DFT results

Within EAM (force field), CoPtNi2 [C2/m] is found to have an isotropic shear modulus μ (Hill approximation) of 64.36 GPa, a VRH-averaged elastic modulus E of 174.4 GPa, a polycrystalline Poisson's ratio ν (Hill average) of 0.355, a longitudinal sound speed in the polycrystalline material of 4.640 km/s, a transverse elastic wave velocity in the polycrystal of 2.203 km/s and an elastic-constant Debye temperature TD of 325.7 K.
orthorhombic Fe₂CoNi [Pmmm] ([010] axis strained uniaxially by -0.5%) was studied in LDA (remark: doubtful), where its cell volume per atom equals 10.0 A^3/atom.
Within PBE, a 2D form of SnReS₂Se₂ is found to have a DOS near EF (about ±0.2 eV) of 0.344 states/eV per atom.
Within PBE0, stishovite (SiO₂) is found to have a theoretical direct gap Eg,dir of 7.858 eV. Experimentally, it has an optical gap of 8.75 eV (single crystal, 290 K, optical absorption threshold).
AuSbSe2 [P3m1] was studied in PET-OMat-S (machine-learned potential), where its cell volume per atom equals 30.7 A^3/atom.
Within r2SCAN, triclinic H₁₂CuGeN₂O₆ [P1̄] (constrained to the H₁₂CuSnN₂O₆ lattice) is found to have a largest local magnetic moment (spin contribution) of 0.657 μB.
Within r2SCAN, tetragonal Mg₂VAs₂O₉ [I4cm] is found to have a largest local magnetic moment (spin contribution) of 1.080 μB.
Within PET-OMAD-S (machine-learned potential), In2O [Pn-3m] (remark: without LO-TO splitting) is found to have a highest optical phonon frequency at Γ of 326 cm^-1.
monoclinic Ag₃Cu₃AlSn [Pm] (+2.4% (001) biaxial strain) was studied in r2SCAN, where its unit cell dimension a equals 4.916 Å, its lattice parameter b equals 4.518 Å, its c equals 5.695 Å, its volumetric mass density equals 8.666 g/cm³, its average distance from each atom to its closest neighbor equals 2.672 Å and its shortest center-to-vertex distance in the Ag coordination polyhedron equals 2.707 Å.
Within LDA, Sn2Ge5Si [C2] is found to have a cell volume per atom of 24.7 A^3/atom.
orthorhombic AlB₃P₄ [Imm2] was studied in LDA, where its ΔEf equals 0.23 eV/atom.
trigonal TiMoC [P31m] (constrained to the HfMoC lattice) was studied in PBEsol, where its DOS near EF (about ±0.2 eV) equals 0.705 states/eV per atom.
Within PBEsol, α-BeSO₄ is found to have a ΔEf of -1.96 eV/atom. In experiments on it, the formation enthalpy is -1200.8 kJ/mol (tetragonal, 298 K).
rhombohedral MgAl₂NbO₆ [R32] was studied in LDA, where its DOS near EF (about ±0.2 eV) equals 0.465 states/eV per atom.
Within PBE+D3, tetragonal BaAu₂Se₂ [I4/mmm] (remark: doubtful) is found to have a DOS near EF (about ±0.2 eV) of 0.038 states/eV per atom.
Within SevenNet-0 (machine-learned potential), TaS [P63/mmc] is found to have a cell volume per atom of 15.4 A^3/atom.
Within LDA, TiS [P63/mmc] is found to have a theoretical electronic band gap of 0.00 eV.
trigonal YScAl₂O₆ [P3̄m1] (constrained to the YLuAl₂O₆ lattice) was studied in r2SCAN, where its mh* (harmonic average over directions) equals 1.200 m₀.
Within MS2, Sr2ZrTiO6 [P4/mmm] is found to have a theoretical direct gap Eg,dir of 2.757 eV.
Within r²SCAN+D3(BJ), rhombohedral Bi₂Sb₂S₃Te₃ [R3m] (+1% (001) biaxial strain) is found to have a mh* (harmonic average over directions) of 0.493 m₀.
Within rSCAN, CaBr2 [P42/mnm] (on the lattice of CaCl2) is found to have a theoretical electronic band gap of 4.86 eV.
HfZrTi2Se8 [C222] was studied in PBE0, where its theoretical direct gap Eg,dir equals 0.743 eV.
Within rigid-ion Morse (force field), orthorhombic TiSiO₄ [Cmmm] (-1.5% (001) biaxial strain) is found to have a min. optical phonon freq. at Γ (imag. as negative) of -82.95 cm^-1.
trigonal Cs₂HfTiBr₆ [P3̄m1] was studied in RPBE, where its cell volume per atom equals 35.3 A^3/atom.